Computed values

Q: What does DFT-PBEsol give for fluorite-type SnO2 [Fm-3m]?
A: The mean atomic volume is 11.0 Å^3/atom.
When SnO2 (P42/mnm) is measured, the volume is 11.92 Å³/atom (diffraction).

Task: estimate the DFT-PBEsol result for HfSi₃C₂Ge₂ [P3m1, trigonal] (remark: doubtful: it includes the strain energy of another functional's geometry).
Answer: E_f 0.06 eV/atom

Q: What does DFT-PBE give for TaV₆Sn₆ [P6/mmm, hexagonal]?
A: The total magnetic moment per atom is 0.00 μ_B/atom.

Q: What does PET-OMAD-S (machine-learned potential) give for Li₂AgBi [Fm3̄m, cubic]?
A: The E_f is -0.35 eV/atom.

Task: estimate the Buckingham (force field) result for TiO₂(B) [C2/m, monoclinic] (+2.4% uniaxial deformation along [001]).
Answer: mean atomic volume 12.0 Å^3/atom
As measured, unstrained TiO2 (P42/mnm) has a volume of 10.41 Å³/atom (diffraction).

Task: estimate the DFT-PBE result for Ce₂Pt₂CdPb [Cm, monoclinic] (+1.5% (001) biaxial strain).
Answer: mean atomic volume 25.2 Å^3/atom

Q: What does DFT-PBE give for B1 LiCl (-0.8% uniaxial deformation along [001])?
A: The strain energy E_s is 0.141 meV per atom and the applied uniaxial stress (σ > 0 for tension) is -0.336 GPa.

Task: estimate the DFT-PBEsol result for ZrS2 [Pa-3].
Answer: mean atomic volume 20.6 Å^3/atom

Task: estimate the DFT (r2SCAN) result for Si₄C₃Ge [P4̄3m, cubic].
Answer: lowest q = 0 optical phonon frequency ν_opt (minus sign if imaginary) 216.4 1/cm

Task: estimate the GW (G0W0 from PBE) result for wurtzite GaAs (-2% (101̄0) biaxial strain).
Answer: theoretical lowest direct bandgap 1.093 eV
As measured, unstrained GaAs (cubic, F-43m) has a band gap of 1.4 eV (298 K).

Q: What does PET-MAD-S 1.6 (machine-learned potential) give for Ba₂ZrSnO₆ [P4/mmm, tetragonal] (uniaxial [001] strain of +3%, laterally clamped)?
A: The strain energy E_s is 11.27 meV per atom and the applied uniaxial stress (σ > 0 for tension) is 7.872 GPa.

Q: What does DFT-PBE give for ordered Zr₀.₅Ti₀.₅I₄ [C2, monoclinic] (remark: doubtful: it includes the strain energy of another functional's geometry)?
A: The E_f is -1.02 eV/atom.

Q: What does HSE06@PBE give for Li₄C₂PN₃ [Amm2, orthorhombic] (-1.2% uniaxial deformation along [001])?
A: The theoretical band gap is 2.91 eV.

Q: What does PBE+U give for Mg₄GdZn₈ [C2/m, monoclinic]?
A: The mean atomic volume is 18.2 Å^3/atom.

Task: estimate the DFT-PBEsol result for TaVO₄ [Cmmm, orthorhombic] (lattice fixed to that of TaNbO₄).
Answer: density of states within about 0.2 eV of the Fermi energy 0.484 states/eV per atom, near-E_F spin polarization 81.52 % and largest atomic spin magnetic moment 1.323 Bohr magnetons

Q: What does DFT-PBE give for ordered In₀.₅Ga₀.₅As₀.₅Sb₀.₅ [Pmm2, orthorhombic]?
A: The incompressibility is 46 GPa.